Simulation summary

MgZn3Te4 (R3m) was studied in vdW-DF3-opt2, where its calculated lowest direct bandgap equals 1.189 eV. In experiments on MgZn3Te4 (alloy, F-43m), the band gap is 2.4 eV (UV-vis-NIR transmittance). CsLaIn2I6 (R3) was studied in r2SCAN meta-GGA, where its calculated lowest direct bandgap equals 2.381 eV.